{"compound": "Cu8Al", "space_group": "I4/mmm", "method": "GFN1-xTB (tight binding)", "remark": "without LO-TO splitting", "top zone-centre optical mode [cm⁻¹]": 162}
{"compound": "Zr2S3Se", "space_group": "#8", "method": "rVV10", "remark": "without LO-TO splitting", "top zone-centre optical mode [cm⁻¹]": 296}
{"compound": "CsKGe2Sb2", "space_group": "#156", "method": "DFT (PBEsol)", "remark": "without LO-TO splitting", "top zone-centre optical mode [cm⁻¹]": 213}
{"compound": "Lu6AsS4", "space_group": "#63", "method": "r2SCAN meta-GGA", "remark": "without LO-TO splitting", "top zone-centre optical mode [cm⁻¹]": 338}
{"compound": "Ge4SSe2Te", "space_group": "#123", "method": "PET-MAD-S 1.6 (machine-learned potential)", "remark": "without LO-TO splitting", "top zone-centre optical mode [cm⁻¹]": 187}
{"compound": "CrPd12Zn3", "space_group": "#123", "method": "PET-OMat-S (machine-learned potential)", "remark": "without LO-TO splitting", "top zone-centre optical mode [cm⁻¹]": 211}
{"compound": "CBr2OS", "space_group": "#14", "method": "rVV10", "remark": "without LO-TO splitting", "top zone-centre optical mode [cm⁻¹]": 1753}
{"compound": "Ti3Mo2Cu", "space_group": "#123", "method": "EAM (force field)", "remark": "without LO-TO splitting", "top zone-centre optical mode [cm⁻¹]": 251}
{"compound": "Mo7Cu", "space_group": "I4/mmm", "method": "PET-OMat-S (machine-learned potential)", "remark": "without LO-TO splitting", "top zone-centre optical mode [cm⁻¹]": 240}
{"compound": "CO2", "space_group": "#62", "system": "under 1 GPa", "experiment": "CO2 (alpha-CO2 (cubic), Pa-3): highest zone-centre phonon = 2344 cm⁻¹ (film, 65 K, infrared transmission spectroscopy)", "method": "rVV10", "remark": "without LO-TO splitting", "top zone-centre optical mode [cm⁻¹]": 2326}
{"compound": "HgZn3S4", "space_group": "#156", "system": "biaxial ε∥ = +2%, (0001) plane", "method": "r2SCAN meta-GGA", "remark": "without LO-TO splitting", "top zone-centre optical mode [cm⁻¹]": 333}
{"compound": "MnAu5", "space_group": "#65", "method": "PET-OMat-S (machine-learned potential)", "remark": "without LO-TO splitting", "top zone-centre optical mode [cm⁻¹]": 158}